ZnGe2P2 [P1] was studied in r2SCAN, where its E_form equals -0.20 eV atom⁻¹.
NiWO4 [P2/c] was studied in PBE, where its E_form equals -1.67 eV atom⁻¹. When it is measured, the formation enthalpy is -1130 kJ/mol (298 K, Kubaschewski's thermochemical tables).
Ga2LaGe2 [P63/mmc, No. 194] was studied in PBE, where its E_form equals -0.38 eV atom⁻¹.
Hg3RhK [Pm-3m, No. 221] was studied in PBE, where its E_form equals -0.18 eV atom⁻¹.
Within r2SCAN, Na2GeO3 [C2/m, No. 12] is found to have an E_form of -1.88 eV atom⁻¹.
Within PBE, BaB2O3F2 [P31m, No. 157] is found to have an E_form of -2.93 eV atom⁻¹.
ZnBe2MoN4 [Pmn21] was studied in r2SCAN, where its E_form equals -0.70 eV atom⁻¹.
P4S6Br6 [R3, No. 146] was studied in r2SCAN+D4, where its E_form equals -0.29 eV atom⁻¹.
Within PBE, NiNbB2 [Pnma, No. 62] is found to have an E_form of -0.64 eV atom⁻¹.
Within PBE, KNO3 [P-421m, No. 113] is found to have an E_form of -0.98 eV atom⁻¹. In the lab, KNO3 (niter, Pnma) shows a formation enthalpy of -117.76 kcal/mol, or -1.0213 eV/atom (298 K).
Within HSE06, ordered TlMg0.5Cd0.5F3 [P4/mmm, No. 123] is found to have an E_form of -2.50 eV atom⁻¹.
Within PBE0, HfMgO3 [C2/m, No. 12] is found to have an E_form of -3.24 eV atom⁻¹.
M'-type TaYO4 was studied in r2SCAN, where its E_form equals -3.57 eV atom⁻¹. In the lab, TaYO4 (P2/c) shows a formation enthalpy of -2067 kJ/mol (M' monoclinic, powder, 298 K, oxide melt solution calorimetry with literature oxide enthalpies).
NaSr2TcH6 [Fm-3m] was studied in r2SCAN, where its E_form equals -0.53 eV atom⁻¹.
Within PBE+U, NiF3 [R-3, No. 148] is found to have an E_form of -1.80 eV atom⁻¹.
Pt2Ti [Cmmm, No. 65] was studied in PBE, where its E_form equals -0.87 eV atom⁻¹.
Ti3SnV2S4 [P-6m2] was studied in PBE, where its E_form equals -1.04 eV atom⁻¹.
Within r2SCAN+U+rVV10, MnBe2O3 [Pca21, No. 29] is found to have an E_form of -2.59 eV atom⁻¹.
Within HSE06, KZnBi [P63/mmc] is found to have an E_form of -0.36 eV atom⁻¹.
TaCuO3 [C2/m, No. 12] was studied in r2SCANh, where its E_form equals -2.31 eV atom⁻¹.
Within r2SCAN+D4, MoZnTeO6 [P21212, No. 18] is found to have an E_form of -1.71 eV atom⁻¹.
CoNi5 [P-62m] was studied in r2SCAN, where its E_form equals 0.03 eV atom⁻¹.
Within PBE0, ScBe2F7 [Pa-3, No. 205] is found to have an E_form of -3.73 eV atom⁻¹.
Ir3Hf3B2As [P-6, No. 174] was studied in r2SCAN, where its E_form equals -0.88 eV atom⁻¹.